| formula | space group | system | theory | remark | result | measured |
|---|---|---|---|---|---|---|
| Na₅Co₇F₂₄ | P1̄, No. 2 | - | r2SCAN+U | - | net spin moment 0.1 μB per atom | - |
| LiZn₂InSe₄ | Pmn2₁, No. 31 | - | r2SCAN meta-GGA | - | density 4.84 g/cm^3; signed distance to the hull of all other phases (positive above) 8 meV atom⁻¹; atomization energy per atom 3.07 eV per atom | - |
| BaSrMnWO₆ | F4̄3m, No. 216 | - | r2SCAN+U | - | atomic volume 13 A^3/atom | - |
| KNiSbO₄ | Cm, No. 8 | - | r2SCAN meta-GGA | - | net spin moment 0.0 μB per atom | - |
| VWC₂ | R3m, No. 160 | - | r2SCAN meta-GGA | the magnetic order is undecided | site magnetic moment (max.) 0.37 μB; absolute DOS spin polarization at E_F 15 % | - |
| RbPbBr₃ (rubidium lead tribromide) | P1̄, No. 2 | - | r2SCAN+rVV10 | - | calculated E_g 3.5 eV | - |
| LiNbO₃ (LN) | Fmm2, No. 42 | - | HSE06 hybrid DFT | - | calculated lowest direct bandgap 4.32 eV | LiNbO3 (R3c): smallest direct gap 4.12 eV (optical absorption) |
| Sr₂ScOsO₆ | C2/m, No. 12 | - | r2SCAN meta-GGA | - | atomic volume 13 A^3/atom | - |
| IrTe₂I | Pca2₁, No. 29 | start: r²SCAN | G0W0@r2SCAN | - | minimum direct gap from r²SCAN-based G₀W₀ 1.51 eV; energy of the minimum direct gap above E_g in r²SCAN-based G₀W₀ 0.09 eV | - |
| LiMg₂MnO₄ | P4/mmm, No. 123 | - | r2SCAN+U | - | atomic volume 9 A^3/atom | - |
| NaUAsO₆ | P312, No. 149 | - | r2SCAN meta-GGA | - | density 5.91 g/cm^3; signed distance to the hull of all other phases (positive above) 210 meV atom⁻¹; atomization energy per atom 5.14 eV per atom | - |
| CsHgBr3 | Pm-3m | - | HSE06 hybrid DFT | - | calculated E_g 0.0 eV | CsHgBr3 (trigonal noncentrosymmetric, P32): band gap 3.0 eV (powder, UV-vis diffuse reflectance) |
| KInP2 | P-421m | - | r2SCAN+rVV10 | - | calculated E_g 1.2 eV | - |
| CrVI₆ | P3̄1m, No. 162 | - | r2SCAN+rVV10 | - | formation energy per atom -0.6 eV per atom | - |
| AuMo₂S₄Br | Pmm2, No. 25 | - | r2SCAN+rVV10 | - | frequency of the lowest-lying optic mode at the zone centre 15 1/cm; maximum zone-center phonon frequency with LO-TO splitting 472 1/cm | - |
| Cs₄Na₂Se₃ | C2/m, No. 12 | - | DFT (PBE) | - | formation energy per atom -1.0 eV per atom | - |